At the PBEsol level, the InSbTe4(010) surface in C2/m (6.5 Å film) shows an ionization potential of 4.9 eV.

At the HSE06 level, a neutral Ga-on-In antisite (next to 1 Ga, 2 Se and 1 Te) in a sheet of In2Ga4Te5Se (36-atom cell) (remark: doubtful) shows an ionization potential of 5.6 eV.

At the r2SCAN level, the (100) surface of LiMgBN2 in I-4m2 (7.6 Å film) shows an ionization potential of 4.9 eV.

At the HSE06 level, the (11-20) surface of CsScS2 in R3m (13.4 Å film) shows an ionization potential of 4.3 eV.

According to BEEF-vdW, the (11-20) surface of BaRhBiO6 in P312 (8.1 Å film) has an ionization potential of 6.3 eV.

According to r2SCAN, the Sc3AuO6(100) surface in P-1 (6.4 Å film) has an ionization potential of 6.1 eV.

According to PBEsol, the BeHgS2(110) surface in I-42d (5.8 Å film) has an ionization potential of 6.3 eV.

At the HISS level, the (101) surface of LiYS2 in I41/amd (9.7 Å film) shows an ionization potential of 6.9 eV.

According to SCAN, the RbO4I(001) surface in I4_1/a (6.5 Å film) has an ionization potential of 8.0 eV.

At the HISS+SOC level, the Cd5S2SeTe2(010) surface in Cm (6.5 Å film) shows an ionization potential of 6.2 eV.

According to HISS, the InGaNSb(100) surface in Pmn2_1 (11.5 Å film) (remark: doubtful: this k-mesh is coarse for a metal) has an ionization potential of 5.1 eV.

At the PBEsol level, the Mg2HgSe3(010) surface in Cc (12.7 Å film) shows an ionization potential of 6.0 eV.

At the optB86b-vdW level, the wurtzite manganese(II) telluride(11-20) surface (4.4 Å film) (remark: not the ground state) shows an ionization potential of 4.8 eV. In the lab, MnTe (P63mc) shows an ionisation energy of 5 eV (film, UPS work function plus XPS valence-band maximum).

According to r2SCAN, the InAl3PAs3(11-20) surface in R3m (6.1 Å film) has an ionization potential of 5.6 eV.

At the PBEsol+D3(BJ) level, Ga substituting for In (site 1 of 4) in a sheet of In4Se3S (12.5% Ga) shows an ionization potential of 6.0 eV.

According to PBEsol, the CsSnBi(10-10) surface in P6_3mc (4.0 Å film) has an ionization potential of 3.9 eV.